According to HSE, Al3Ga4N4P3 [Imm2] has a calculated min. direct gap of 0.833 eV.
According to DFT-LDA, CO<sub>2</sub> [P4<sub>2</sub>/mnm, No. 136] has a volume of 11.6 Å³ per atom. As measured, CO2 (Pa-3) has a volume of 14.82 Å³/atom (150 K, diffraction).
According to MS-B86bl, alpha-Fe<sub>2</sub>O<sub>3</sub> (sheared by +3.38% between the [11-20] and [0001] axes) has a net spin moment of 1.99 Bohr magnetons per atom. Experiment gives unstrained Fe2O3 (α (hematite), R-3c) a saturation moment per atom of 0.002 μB (in a saturating field, along perpendicular to [111], weak ferromagnetic moment of canted antiferromagnet).
According to GGA-PBEsol, SrMgNi<sub>4</sub>Sn<sub>2</sub> [R-3m, No. 166] has a volume of 17.3 Å³ per atom.
At the DFT-LDA level, CoPt<sub>2</sub>Zn [P4mm, No. 99] shows a net spin moment of 0.44 Bohr magnetons per atom.
According to HSE, CuCr2Se4 [Fd-3m] (-2.25% uniaxial strain along [111]) has a largest local spin magnetic moment μ<sub>spin</sub> of 3.157 Bohr magnetons. Experiment gives unstrained CuCr2Se4 (spinel, Fd-3m) an ordered moment of 2.3179 μB (for Cr, 298 K, B site).
At the PBEsol+SOC level, RbUO3 [Pm-3m] shows a net spin moment of 0.15 Bohr magnetons per atom.
According to HSE, Cu3TaS3Te [R3m] has a calculated band-gap energy of 2.52 eV.